Calculated properties

## MgCdTe2 (space group P-4m2)
r2SCAN+D3(BJ) results
energy relative to the R3m structure: 0.64 meV/atom

## double perovskite TaGaSr2O6 (space group Fm-3m), (110) in-plane biaxial strain of +2%
GGA-PBEsol results
remark: without LO-TO splitting
highest zone-center phonon: 829 cm⁻¹

## TaSbO5 (space group P2/m), (001) in-plane biaxial strain of +0.8%
GGA-PBE results
calculated smallest direct gap: 1.097 eV

## PbSi5N8 (space group R-3m), -0.75% biaxial strain in the (0001) plane
GGA-PBE results
volume: 10 Å³ per atom

## NiCoSi4 (space group R-3m), at 1.5 GPa
GGA-PBEsol results
volume: 13 Å³ per atom

## InBiSe3, sheet
PBEsol+D3 results
remark: doubtful
ionization energy: 5.7 eV

## MgCaF4 (space group Cmcm)
PET-MAD-S 1.6+D3(BJ) (machine-learned potential) results
formation energy: -4.0 eV per atom

## LiBiO3 (space group R-3)
r²SCAN results
hole mass (harmonic mean over directions): 3.190 m_e

## AlCrLa2O6 (space group R-3)
GGA-PBE results
formation energy: -3.1 eV per atom

## CrHfN2 (space group P-6m2)
GGA-PBEsol results
volume: 10 Å³ per atom

## ReMoTa2S8 (space group Cm), (100) in-plane biaxial strain of -1.2%
PBE+D3(BJ) results
calculated band gap: 0.0 eV

## TaWSe4 (space group P-6m2)
PBE+D3(BJ) results
formation energy: -0.7 eV per atom

## cubic PbCsBr3 (space group Pm-3m), strained +3% in shear between [110] and [001]
GGA-PBEsol results
hole mass (harmonic mean over directions): 0.137 m_e
energy relative to the unstrained cell: 0.445 meV/atom
shear stress: 0.118 GPa
measured: unstrained PbCsBr3 (Pnma): hole mass 0.24 m_e (single crystal, angle-resolved photoelectron spectroscopy)

## AlIn2P2Sb (space group Imm2)
PET-OMat-S (machine-learned potential) results
volume: 27 Å³ per atom

## Zn4S3Se (space group Pm), uniaxial [001] strain of +1.5%, laterally clamped
PET-OMat-S (machine-learned potential) results
energy relative to the unstrained cell: 1.529 meV/atom
uniaxial stress, positive in tension: 1.560 GPa

## TaScSn2O6 (space group P4/mmm)
mBJ results
electron effective mass: 0.32 electron masses